Simulation summary

Within GGA-PBEsol, monoclinic Hf4Co2NiPt (Pm) (at 5 GPa) is found to have a volume of 15.7 Å³ per atom. Within MACE-MPA-0+D3(BJ) (machine-learned potential), monoclinic Cd3Sn3S4Se2 (C2/m) is found to have a volume of 23.0 Å³ per atom. Within r²SCAN, tetragonal La2FeGaC (P4/mmm) is found to have a volume of 21.8 Å³ per atom. Within r²SCAN, trigonal CsMoSeO6 (P312) is found to have a volume of 17.0 Å³ per atom. Within PET-OMat-S (machine-learned potential), orthorhombic Y5P4S (Immm) is found to have a volume of 22.5 Å³ per atom. Ga4SSe3Te2 (R3m) was studied in r2SCAN+D3(BJ), where its volume equals 22.9 Å³ per atom. Within MACE-MPA-0 (machine-learned potential), orthorhombic Zn2GaMg (Pmma) (-1% [001] uniaxial strain) is found to have a volume of 17.2 Å³ per atom. Within rev-vdW-DF2, cubic SeF6 (Im-3m) (at 6 GPa) is found to have a volume of 12.9 Å³ per atom. Within GGA-PBEsol, orthorhombic Au6InSn (Pmmm) is found to have a volume of 18.7 Å³ per atom. Within BLYP, hexagonal W2GaC (P63/mmc) is found to have a volume of 14.1 Å³ per atom. Within PET-OMat-S (machine-learned potential), tetragonal Ir5CoAl4 (P4/mmm) is found to have a volume of 13.6 Å³ per atom. Hf2S2SeTe (Cm) (at 4 GPa) was studied in r2SCAN+D3(BJ), where its volume equals 23.0 Å³ per atom. Within r²SCAN, δ-MoN (P63mc) (at 20 GPa) is found to have a volume of 9.6 Å³ per atom. Experiment gives MoN (P63mc) at ambient pressure a volume of 10.01 Å³/atom (diffraction). rhombohedral Ti3NbB4 (R-3m) was studied in GGA-PBEsol, where its volume equals 11.5 Å³ per atom. Within HSE, tetragonal Cs2KSnOF5 (I4mm) (-1.6% [110] uniaxial strain) is found to have a volume of 20.0 Å³ per atom. Within HSE, cubic Ru2CoSi (F-43m) is found to have a volume of 13.0 Å³ per atom.